Computed values

* Be₂Cr (No. 194): vdW-DF-cx (remark: doubtful) electronic DOS in a window of about ±0.4 eV centered on the Fermi energy 0.367 states/eV per atom
* Al2PSb (R3m), (11-20) surface, 8.2 Å film: WC calculated direct band gap 1.183 eV
* LuAlO₃ (No. 161): LDA electron effective mass 0.37 m0
* Zr3Ga2 (P4/mbm), (100) surface, 10.9 Å film: GGA-PBE electronic DOS in a window of about ±0.2 eV centered on the Fermi energy 1.240 states/eV per atom
* AlB2-type HfB2 (P6/mmm): vdW-DF electronic DOS in a window of about ±0.2 eV centered on the Fermi energy 0.101 states/eV per atom
* ZnHgSSe (No. 156): Stillinger-Weber (force field) V/N 24 Å³ per atom
* Li3AgCl4 (Pm-3m): GGA-PBEsol volumetric mass density 3.116 g/cc, mean nearest-neighbour distance 2.622 Å, a-axis lattice constant 5.243 Å, Li–neighbour distance averaged over the 6 closest atoms 2.622 Å, Ag–neighbour distance averaged over the 6 closest atoms 2.622 Å
* Cd₅HgS₅Se (No. 156), neutral Cd-site vacancy (site 1 of 5), 36-atom supercell: RPBE (remark: doubtful) net μ_spin per cell 0.106 μB, max. atomic spin moment ms 0.012 μB
* Fe₆PtPd (No. 123), Pt-site Pb, site fraction 1/4: GGA-PBE (remark: doubtful) net μ_spin per cell 65.72 μB
* SnSiO₄ (100) (No. 113), 9.1 Å thick film: PBE+D3(BJ) electron affinity (EA) 5.5 eV
* Au: GGA-PBEsol electronic DOS in a window of about ±0.4 eV centered on the Fermi energy 0.321 states/eV per atom, Voigt–Reuss–Hill shear modulus 23.64 GPa, Hill-averaged Young's modulus 67.86 GPa, single-crystal elastic constant C11 191.8 GPa, single-crystal elastic constant C12 165.4 GPa, single-crystal elastic constant C44 34.90 GPa; vs experiment: shear modulus = 27 GPa (approximate value), Young's modulus = 78 GPa (fcc), C11 = 186 GPa (fcc), C12 = 162 GPa (cubic, 298 K), C44 = 43.6 GPa (single crystal, 298 K)
* TaNbC₂ (No. 187): MACE-MPA-0 (machine-learned potential) (remark: without LO-TO splitting) top zone-centre optical mode 683 cm-1
* HfTiS₂Se₂ (No. 6), two-dimensional structure, 1L: RPBE (remark: doubtful: it includes the strain energy of another functional's geometry) E_f -1.3 eV atom⁻¹
* CdZnTe2 (Pmn21), (100) surface, 4.5 Å film: r²SCAN IP 5.8 eV
* InI, (010) film, about 12 Å thick, with K for the outermost In: HSE06@PBE IP 3.7 eV
* InGaAlAs₃, (100)-oriented film, film thickness ca. 8 Å, Miller indices {100} in the underlying tetragonal lattice, P substitution at the outermost As positions: PW91 electron affinity (EA) 4.2 eV
* dhcp Al (P63/mmc), neutral Al interstitial, 48-atom cell, from the pure elements: CHGNet 0.3.0 (machine-learned potential) formation energy E_f 1.1 eV
* YNiSi₃ (No. 65): GGA-PBEsol V/N 16 Å³ per atom; vs experiment: YNiSi3 (Amm2): volume = 16.59 Å³/atom (diffraction)
* Mg3Zn2S5 (I4/mmm), neutral S vacancy (next to 5 Mg and 1 Zn), 50-atom cell: GGA-PBEsol average outward displacement of the defect's nearest neighbors 0.097 Å, max. displacement of host atoms 0.153 Å
* SnSi2 (Imma): PET-OMAD-S (machine-learned potential) V/N 24 Å³ per atom
* c-BN (110), 8.9 Å thick film: MACE-MPA-0 (machine-learned potential) surface energy σ 2.9 J/m²
* InAlN₂ (112̄0) (No. 156), 5.0 Å thick film: GGA-PBEsol electron affinity (EA) 4.5 eV
* FePd (112̄0) (No. 166), 5.4 Å thick film: PET-OMat-S (machine-learned potential) surface energy σ 1.7 J/m²
* ZrSnSe4 (P2/m), sheet, 1 layer: r²SCAN+D3(BJ)+SOC (remark: doubtful: it includes the strain energy of another functional's geometry) E_f -0.9 eV atom⁻¹